MnLaTeO6 [C2/c, #15] by DFT-r2SCAN -> volume 13.6 Å³/atom
MnSr2SiF2 [P63/mmc, #194] by DFT-r2SCAN -> volume 20.9 Å³/atom
TiPbSr2O6 [P21/c, #14] by DFT-r2SCAN -> volume 13.3 Å³/atom
La2Pt2In [P4/mbm] by DFT-r2SCAN -> formation energy -1.16 eV/atom
Tl3CsF4 [Pmc21, #26] by G0W0@r2SCAN (with r2SCAN's spin-orbit coupling added) -> calculated least direct gap by G0W0 with spin-orbit coupling 5.32 eV, calculated excess of the least direct gap over the band gap by G0W0 with spin-orbit coupling 0.25 eV
ordered Na0.5Li0.5Cl [P-4n2, #118] by r2SCAN+rVV10 -> density 2.06 g/cm³, cohesive energy 3.40 eV/atom
ZnGd2Si2H [P4/mbm, #127] by DFT-r2SCAN -> formation energy -0.60 eV/atom
rhombohedral KAsF6 by DFT-HSE06 -> volume 15.1 Å³/atom [measured: volume 14.17 Å³/atom (291 K, diffraction)]